Computed values

compound	symmetry	case	experimental value	theory	remark	result
GeSe2	I-42d	Cd substituting for Ge, 1 in 16	-	r2SCAN meta-GGA	-	a 5.878 angstrom; lattice constant c 9.692 angstrom; average distance from the dopant site to its 4 nearest neighbors 2.622 angstrom; volume change per atom -1.074 %
hexagonal CN4Ta5	#187	tungsten replacing tantalum (site 3 of 3), x_W = 5%	-	r2SCAN meta-GGA	-	a 2.953 angstrom; lattice constant c 14.38 angstrom; average distance from the dopant site to its 6 nearest neighbors 2.204 angstrom; volume change per atom -0.337 %
tetragonal Bi2CsMg2Na	#99	-	-	DFT (PBEsol)	-	a 4.791 angstrom; lattice constant c 9.202 angstrom; theoretical density 4.895 g cm⁻³; ⟨d_NN⟩ 3.181 angstrom; average distance from Cs to its 9 nearest neighbors 3.988 angstrom
orthorhombic Hf11In16Y	#65	-	-	r2SCAN meta-GGA	-	a 14.41 angstrom; length of lattice vector b 14.60 angstrom; lattice constant c 6.251 angstrom
rhombohedral GeNTi2	#166	-	-	r2SCAN meta-GGA	-	a 3.032 angstrom; lattice constant c 19.52 angstrom; theoretical density 5.846 g cm⁻³; ⟨d_NN⟩ 2.250 angstrom; minimum atomic pair distance r_min 2.083 angstrom
rhombohedral Ru3Si2Ta2	#160	palladium replacing ruthenium (site 1 of 3), 1 of 12 replaced	-	r2SCAN meta-GGA	-	a 4.230 angstrom; lattice constant c 20.84 angstrom; average distance from the dopant site to its 11 nearest neighbors 2.752 angstrom; volume change per atom 0.557 %
orthorhombic B3Mo3Ni	#63	carbon replacing boron (next to 2 B), 1 of 18 replaced	-	r2SCAN meta-GGA	-	a 3.178 angstrom; length of lattice vector b 8.409 angstrom; lattice constant c 10.70 angstrom; average distance from the dopant site to its 2 nearest neighbors 1.825 angstrom; volume change per atom -0.273 %
tetragonal Fe4Ni5Pd4	#87	-	-	DFT (PBEsol)	-	a 9.350 angstrom; lattice constant c 3.612 angstrom; theoretical density 9.912 g cm⁻³; ⟨d_NN⟩ 2.478 angstrom; minimum atomic pair distance r_min 2.455 angstrom
trigonal As3NbP3Ta5	#156	-	-	r2SCAN meta-GGA	-	a 3.363 angstrom; lattice constant c 20.33 angstrom
tetragonal Al10Cu4Ru	#139	-	-	r2SCAN meta-GGA	-	a 4.057 angstrom; lattice constant c 29.07 angstrom
cubic InPd4Sr	#216	gold replacing palladium, 1 of 16 replaced	-	r2SCAN meta-GGA	-	a 7.702 angstrom; average distance from the dopant site to its 6 nearest neighbors 2.743 angstrom; volume change per atom 1.105 %
monoclinic cesium tetrafluoroaurate(III)	#12	cobalt replacing gold (site 2 of 2), 1 of 4 replaced	-	r2SCAN meta-GGA	-	a 8.496 angstrom; length of lattice vector b 12.68 angstrom; lattice constant c 5.376 angstrom; average distance from the dopant site to its 4 nearest neighbors 1.817 angstrom; volume change per atom -1.186 %
In5As2Sb3	Cm	-	-	r2SCAN meta-GGA	-	a 14.96 angstrom; length of lattice vector b 4.516 angstrom; lattice constant c 11.04 angstrom; theoretical density 5.579 g cm⁻³; ⟨d_NN⟩ 2.706 angstrom; β angle of the conventional unit cell 119.6 deg
RhPd4Zn5	P4/mmm	Al substituting for Zn (site 1 of 3), 1 in 20	-	r2SCAN meta-GGA	-	a 3.055 angstrom; lattice constant c 14.77 angstrom; average distance from the dopant site to its 8 nearest neighbors 2.598 angstrom; volume change per atom 0.108 %
tetragonal GeHf2	#140	-	a = 6.574, c = 5.361 Å (CuAl2 type)	r2SCAN meta-GGA	-	a 6.584 angstrom; lattice constant c 5.286 angstrom; theoretical density 12.45 g cm⁻³; ⟨d_NN⟩ 2.760 angstrom; minimum atomic pair distance r_min 2.643 angstrom
monoclinic EuI4La	#15	chlorine replacing iodine (site 2 of 2), 1 of 16 replaced	-	DFT (PBEsol)	-	a 9.977 angstrom; length of lattice vector b 14.44 angstrom; lattice constant c 7.399 angstrom; average distance from the dopant site to its 4 nearest neighbors 3.050 angstrom; volume change per atom -1.862 %
C14 HfMn2	P63/mmc	-	a = 4.995, c = 8.213 Å (diffraction)	r2SCAN meta-GGA	-	a 4.889 angstrom; lattice constant c 8.251 angstrom
monoclinic HgSe6Sn5	#12	bismuth replacing tin (site 1 of 3), 1 of 15 replaced	-	r2SCAN meta-GGA	-	a 7.351 angstrom; length of lattice vector b 12.67 angstrom; lattice constant c 7.329 angstrom; average distance from the dopant site to its 6 nearest neighbors 2.966 angstrom; volume change per atom 1.022 %
orthorhombic Cu2O3Sr	#65	nitrogen replacing oxygen (3-fold site), 1 of 18 replaced	-	r2SCAN meta-GGA	-	a 3.914 angstrom; length of lattice vector b 11.48 angstrom; lattice constant c 3.528 angstrom; average distance from the dopant site to its 3 nearest neighbors 1.887 angstrom; volume change per atom 0.176 %
hexagonal lanthanum(III) oxide	#164	silicon replacing oxygen (6-fold site), x_Si = 11.1%	-	r2SCAN meta-GGA	-	a 4.022 angstrom; lattice constant c 6.512 angstrom; average distance from the dopant site to its 6 nearest neighbors 3.010 angstrom; volume change per atom 11.39 %
tetragonal AlCr	#129	-	-	r2SCAN meta-GGA	-	a 2.974 angstrom; lattice constant c 5.818 angstrom
rhombohedral Pd2PtTe6	#148	-	-	r2SCAN meta-GGA	-	a 7.039 angstrom; lattice constant c 15.94 angstrom; theoretical density 8.546 g cm⁻³; ⟨d_NN⟩ 2.708 angstrom; minimum atomic pair distance r_min 2.705 angstrom
monoclinic AgAuK4P2	#12	-	-	r2SCAN meta-GGA	-	a 7.601 angstrom; length of lattice vector b 9.790 angstrom; lattice constant c 5.999 angstrom
wolframite-type nickel(II) molybdate	-	iridium replacing nickel, 1 of 4 replaced	-	r2SCAN meta-GGA	not the ground state	a 4.553 angstrom; length of lattice vector b 5.661 angstrom; lattice constant c 4.919 angstrom; average distance from the dopant site to its 6 nearest neighbors 2.018 angstrom; volume change per atom 0.738 %
monoclinic BaCu2Rb9Sb4	#8	closely spaced impurity pair	-	DFT (PBEsol)	-	a 19.94 angstrom; length of lattice vector b 12.20 angstrom; lattice constant c 12.07 angstrom; shortest Ba–Ba distance 3.593 angstrom
rhombohedral B13C2	#166	bromine replacing boron (next to 2 C), 1 of 26 replaced	-	r2SCAN meta-GGA	-	a 5.657 angstrom; lattice constant c 12.62 angstrom; average distance from the dopant site to its 2 nearest neighbors 1.883 angstrom; volume change per atom 4.865 %
orthorhombic CoNiSi	#62	-	a = 4.964 Å (powder, Guinier X-ray diffraction, on the paper's own axes)	DFT (PBEsol)	-	a 4.919 angstrom; length of lattice vector b 3.648 angstrom; lattice constant c 6.984 angstrom
trigonal F6SrVZn	#149	-	-	HSE06 hybrid DFT	-	a 5.415 angstrom; lattice constant c 5.198 angstrom; theoretical density 3.999 g cm⁻³; ⟨d_NN⟩ 2.094 angstrom; minimum atomic pair distance r_min 2.045 angstrom
NiCu6	C2/m	-	-	DFT (PBEsol)	-	a 8.320 angstrom; length of lattice vector b 2.510 angstrom; lattice constant c 7.530 angstrom; theoretical density 9.340 g cm⁻³; ⟨d_NN⟩ 2.491 angstrom; β angle of the conventional unit cell 95.77 deg
tetragonal B2Mo2Ta	#127	-	-	r2SCAN meta-GGA	-	a 6.091 angstrom; lattice constant c 3.174 angstrom; theoretical density 11.13 g cm⁻³; ⟨d_NN⟩ 2.208 angstrom; average B nearest-neighbor distance 1.905 angstrom
orthorhombic N3Ti5V	#65	-	-	r2SCAN meta-GGA	-	a 6.975 angstrom; length of lattice vector b 20.57 angstrom; lattice constant c 3.000 angstrom
triclinic Al11CaRh	#2	-	-	r2SCAN meta-GGA	-	a 5.156 angstrom; length of lattice vector b 6.858 angstrom; lattice constant c 7.152 angstrom